Calculated properties

We ran r2SCAN on rhombohedral La1 Ru4 Y1 in R3m and found that its mean net atomic charge of La from Bader analysis is 1.27 e, its mean net atomic charge of Y from Bader analysis is 1.63 e and its mean net atomic charge of Ru from Bader analysis is -0.73 e.

We ran r2SCAN on orthorhombic Nb1 W5 in Cmmm and found that its imaginary dielectric function ε_2 (interband only) at 0.5 eV is 25, its imaginary dielectric function ε_2 (interband only) at 0.75 eV is 24, its imaginary dielectric function ε_2 (interband only) at 1 eV is 32, its imaginary dielectric function ε_2 (interband only) at 1.25 eV is 33, its imaginary dielectric function ε_2 (interband only) at 1.5 eV is 30 and its imaginary dielectric function ε_2 (interband only) at 2 eV is 24.

When orthorhombic Al4 Au4 Ca3 in Immm is calculated with r2SCAN (remark: metallic, and in good metals electrons carry most of the heat), the bulk-to-shear modulus ratio is 2.60, the longitudinal wave speed c_L is 4.08 km s⁻¹, the transverse sound velocity is 2.06 km s⁻¹, the mean sound speed is 2.30 km s⁻¹, the Debye temperature is 251 K and the κ_L,min is 0.61 W/m·K.

When CsLu2Cu3Se5 in Cmcm is calculated with r2SCAN, the mean net atomic charge of Cs from Bader analysis is 0.78 e, the mean net atomic charge of Lu from Bader analysis is 1.90 e, the mean net atomic charge of Cu from Bader analysis is 0.37 e and the mean net atomic charge of Se from Bader analysis is -1.14 e.

When cubic Co1 Ga1 Mn1 Ru1 in F4̄3m is calculated with r2SCAN, the atomic volume is 12.7 Å³/atom.

When trigonal Br6 Na1 Pu1 Sc1 in P3̄1c is calculated with HSE06, the calculated bandgap is 0.89 eV.

We ran r2SCAN on LaAg7Ga5 in Imm2 and found that its Ga 4s orbital occupancy per atom is 1.2, its occupied Ga 4s band center relative to the Fermi level is -6.85 eV, its Ga 4p orbital occupancy per atom is 2.4 and its occupied Ga 4p band center relative to the Fermi level is -3.77 eV.

When orthorhombic Ni3 Pt2 Ti3 in Pmmm is calculated with r2SCAN, the unscreened plasma energy of the conduction electrons is 3.81 eV, the lowest of the three principal unscreened plasma energies is 3.11 eV, the lowest plasmon energy ħω_pl is 12.21 eV, the solar absorptance of an opaque sample is 40 %, the VLT (10 nm film) is 15 % and the width of the energy range where the principal components of Re ε differ in sign is 0.00 eV.

When MnAg2Au in Pmm2 is calculated with r2SCAN, the heat of formation is -0.09 eV/atom.

We ran r2SCAN+U shifted to the HSE06 gap on rhombohedral B6 Fe1 O18 Sr6 Y1 in R3̄ and found that its absorption threshold for vertical transitions at α = 1 μm⁻¹ is 4.00 eV, its calculated onset energy in excess of the band gap E_g is 0.14 eV, its absorption threshold for vertical transitions at α = 10 μm⁻¹ is 4.97 eV, its 589 nm absorption coefficient due to k-conserving transitions is 0.00 per μm and its ideal solar conversion efficiency of a 0.5 micron thick PV cell without phonon-assisted absorption is 0.0 %.

We ran r2SCAN on Sc2AuSe in Cmcm and found that its bulk resistivity times mean free path along the axis where the product is largest is 100 ×10⁻¹⁶ Ω m².

When orthorhombic Au2 S2 Sc7 in Imm2 is calculated with r2SCAN, the free-carrier plasma frequency is 2.22 eV, the v_F,rms is 2.59 ×10⁵ m/s, the ρ_0 × λ is 27.5 ×10⁻¹⁶ Ω m², the ħω_p,min is 1.11 eV, the maximum plasma frequency is 3.44 eV and the product of resistivity and electron mean free path along the most favourable axis is 12.0 ×10⁻¹⁶ Ω m².

We ran r2SCAN+rVV10 shifted to the HSE06 gap on K2GeSe2S in C2/m and found that its long-wavelength refractive index is 2.04, its electronic part of the relative permittivity (ε_el) is 4.18, its index of refraction n for 589 nm light is 2.13, its birefringence in the long-wavelength limit is 0.187, its Δn at 589 nm is 0.225 and its Abbe number (ν_d) is 15.

We ran r2SCAN+rVV10 on MgGaAlTe4 in I-4 and found that its Te-site V_zz is -28.6 ×10²¹ V/m² and its Te quadrupolar asymmetry parameter η_Q is 0.88.

When rhombohedral Ga1 S8 Zr4 in R3̄m is calculated with r2SCAN+rVV10, the optical reflectivity R at 450 nm is 42 %, the optical reflectivity R at 550 nm is 31 %, the optical reflectivity R at 633 nm is 27 % and the optical reflectivity R at 650 nm is 27 %.

We ran r2SCAN on half-Heusler TiNiGe in F4̄3m and found that its atomic volume is 14.8 Å³/atom.

We ran r2SCAN+U on MnO(SO4) in C2/c and found that its C46 is 0.4 GPa.

When tetragonal Eu2 Ge1 Mo1 O8 in I4̄ is calculated with r2SCAN, the conduction-band effective mass is 11.00 m₀.

We ran r2SCAN shifted to the HSE06 gap on trigonal Ca1 H9 K3 Mg2 in P3̄m1 and found that its absorption threshold for vertical transitions at α = 1 μm⁻¹ is 4.61 eV, its calculated onset energy in excess of the band gap E_g is 0.28 eV, its absorption threshold for vertical transitions at α = 10 μm⁻¹ is 5.33 eV, its 589 nm absorption coefficient due to k-conserving transitions is 0.00 per μm and its ideal solar conversion efficiency of a 0.5 micron thick PV cell without phonon-assisted absorption is 0.0 %.

We ran r2SCAN shifted to the HSE06 gap on orthorhombic H2 K3 Np1 O6 in Pccn and found that its RI at 589 nm (along a) is 1.78, its refractive index for 589 nm light polarised parallel to the b-axis is 1.83 and its c-axis refractive index at 589 nm is 1.72.

When tetragonal O5 Si1 Sr3 in I4/mcm is calculated with r2SCAN, the electron effective mass for density of states calculations is 0.46 m₀, the conduction band effective density of states N_c at 300 K is 7.8e+18 per cm³, the energy separation to the next conduction band is 0.75 eV, the effective mass of holes is 1.9 m₀, the DOS effective mass m*_DOS (holes) is 8.9 m₀ and the 300 K effective density of valence-band states N_V is 6.7e+20 per cm³.

We ran r2SCAN on Hf2TiIn in I4/mmm and found that its ε′(633 nm) is 0.25 and its Im(ε) at 633 nm is 23.

We ran r2SCAN on cubic Mg1 Pd1 Rh1 Y1 in F4̄3m and found that its CIELAB lightness L* is 80, its colour parameter a* is 0.00, its CIELAB b* is 12 and its C* is 12.

We ran r2SCAN on LaCoAg in C2/m and found that its Bader volume averaged over La sites is 23.6 Å³, its Bader volume averaged over Co sites is 17.0 Å³ and its Bader volume averaged over Ag sites is 24.6 Å³.

We ran r2SCAN on tetragonal B2 Ir5 Sc2 Si1 in P4/mbm and found that its Sc 3d orbital occupancy per atom is 1.9, its occupied Sc 3d band center relative to the Fermi level is -3.50 eV, its Ir 5d orbital occupancy per atom is 7.9, its occupied Ir 5d band center relative to the Fermi level is -4.01 eV, its Si 3p orbital occupancy per atom is 2.9 and its occupied Si 3p band center relative to the Fermi level is -5.32 eV.

We ran r2SCAN on Na2TlAgF6 in R3 and found that its ab-plane effective electron mass is 0.64 m₀ and its m_e*[001] is 0.61 m₀.

We ran r2SCAN on rhombohedral Au1 La2 Rh1 in R3̄m and found that its reflectance dip wavelength is 430 nm and its reflectance at the dip is 44 %.

As measured, C3H10CuO8 (P-1) has a volume of 8.66 Å³/atom (293 K, diffraction). When triclinic C₃H₁₀CuO₈ in P1̄ is calculated with r2SCAN+rVV10, the atomic volume is 8.2 Å³/atom.

We ran r2SCAN on hexagonal Ge3 Pr2 Zn6 in P6̄2m and found that its imaginary dielectric function ε_2 (interband only) at 0.5 eV is 8.0, its imaginary dielectric function ε_2 (interband only) at 0.75 eV is 18, its imaginary dielectric function ε_2 (interband only) at 1 eV is 22, its imaginary dielectric function ε_2 (interband only) at 1.25 eV is 24, its imaginary dielectric function ε_2 (interband only) at 1.5 eV is 28 and its imaginary dielectric function ε_2 (interband only) at 2 eV is 40.

We ran r2SCAN on A15 V3Ga in Pm-3n and found that its heat of formation is -0.25 eV/atom.

When monoclinic Co1 Ga2 La8 in C2/m is calculated with r2SCAN, the heat of formation is -0.26 eV/atom.

When monoclinic Cl6 Sr1 Zn2 in C2/c is calculated with HSE06, the calculated bandgap is 5.61 eV.